DFT results

CuS [#216] was studied in HSE06 hybrid DFT, where its volume equals 17.4 Å³/atom. Experimentally, CuS (P63/mmc) has a volume of 17.01 Å³/atom (diffraction).
Within DFT (PBEsol), Ba5As2P [Ama2] is found to have a volume of 35.7 Å³/atom.
AgSn2As3 [#9] was studied in DFT (PBEsol), where its volume equals 27.3 Å³/atom.
Ti7Co6 [#166] was studied in r2SCAN meta-GGA, where its volume equals 13.2 Å³/atom.
Within MACE-MPA-0 (machine-learned potential), Mn4Fe3CoAl4 [#107] is found to have a volume of 11.9 Å³/atom.
CdHgZnS3 [P21] was studied in HSE06 hybrid DFT, where its volume equals 23.6 Å³/atom.
Within HISS, Hf6HgBi2 [#189] is found to have a volume of 22.5 Å³/atom.
LaPdGa2Ge [C2] was studied in SevenNet-0 (machine-learned potential), where its volume equals 20.1 Å³/atom.
MgHfAs2 [R-3m] was studied in r2SCAN+D3(BJ), where its volume equals 20.1 Å³/atom.
HfZrTaSe6 [#146] was studied in r2SCAN+D3(BJ), where its volume equals 24.0 Å³/atom.
FeNb2TeS5 [#8] was studied in rVV10, where its volume equals 21.0 Å³/atom.
TiAu2 [#139] was studied in DFT (PBEsol), where its volume equals 16.4 Å³/atom. When it is measured, the volume is 16.74 Å³/atom (diffraction).
Within PET-OMAD-S (machine-learned potential), ordered W0.5Mo0.5Ge2 [#65] is found to have a volume of 14.9 Å³/atom.
Within r2SCAN meta-GGA, ordered Hf0.75Zr0.25Se2 [#1] is found to have a volume of 22.9 Å³/atom.
RuIr5 [P4/mmm] was studied in r2SCAN meta-GGA, where its volume equals 14.1 Å³/atom.
RuSn8 [#189] was studied in HSE06 hybrid DFT, where its volume equals 25.3 Å³/atom.
KAt [#225] was studied in DFT (PBEsol), where its volume equals 46.4 Å³/atom.
Within DFT (PBEsol), Zr3Pd4SbPAs2 [#42] is found to have a volume of 20.2 Å³/atom.
Within HSE06 hybrid DFT, AgGaSeSO8 [Cm] is found to have a volume of 13.6 Å³/atom.
In2Al2NAs3 [#115] was studied in GFN1-xTB (tight binding), where its volume equals 20.9 Å³/atom.
Ni3Pd3AgBi [#38] was studied in HSE06 hybrid DFT (remark: doubtful), where its volume equals 15.5 Å³/atom.
Within r2SCAN meta-GGA, Mg2BiN [R-3m] is found to have a volume of 17.5 Å³/atom.
Within PET-OMat-S (machine-learned potential), MgAgAs-type ErNiSb is found to have a volume of 20.9 Å³/atom. Experiment gives it a volume of 20.55 Å³/atom (diffraction).
Within HSE06 hybrid DFT, weissbergite (TlSbS2) [#2] is found to have a volume of 28.7 Å³/atom. When it is measured, the volume is 26.66 Å³/atom (diffraction).